Crystal & Space group & System & Method & Remark & Result & lab value \\
\hline
In3NSb2 & I-4m2 & - & PET-MAD-S 1.6 (machine-learned potential) & - & formation energy from the elements 0.08 eV/atom & - \\
CV2 & P-3m1 & - & PBEsol & - & mean atomic volume 10.6 Å³/atom & CV2 (Pbcn): volume = 10.99 Å³/atom (diffraction) \\
MgTiIr2 & Fm-3m & - & PBEsol & - & mean atomic volume 14.4 Å³/atom & - \\
Cd4SnGeO8 & C2/m & - & HSE12 & - & calculated direct band gap 2.379 eV; Voigt–Reuss–Hill shear modulus 49.62 GPa; VRH-averaged elastic modulus E 133.5 GPa; ν (Hill average) 0.345; polycrystalline longitudinal sound velocity 5.509 km s⁻¹; polycrystalline transverse sound velocity 2.680 km s⁻¹ & - \\
ScAl5N6 & P-4m2 & - & MS1 & - & CBM effective mass 0.56 m₀ & - \\
Y4RuNi & I422 & - & HSE03 & - & near-Fermi-level density of states (DOS, window half-width ≈ 0.4 eV) 0.957 states/eV per atom & - \\
Ca2Rh3As & R-3m & (0001)-plane biaxial strain: +1% & PET-OMAD-S (machine-learned potential) & without LO-TO splitting & highest optical phonon frequency at Γ 271 cm-1 & - \\
Zn5S2Se3 & R3m & - & r2SCAN & without LO-TO splitting & highest optical phonon frequency at Γ 331 cm-1 & - \\
Be4CdSSe4 & Imm2 & - & r2SCAN & without LO-TO splitting & highest optical phonon frequency at Γ 556 cm-1 & - \\
Zr2Nb2CN3 & P4mm & - & PET-OMAD-S (machine-learned potential) & without LO-TO splitting & highest optical phonon frequency at Γ 650 cm-1 & - \\
MgPb2Sn2S5 & R3m & - & r2SCAN & - & mean atomic volume 24.1 Å³/atom & - \\
CuGaAl & F-43m & - & LDA & - & mean atomic volume 15.1 Å³/atom & - \\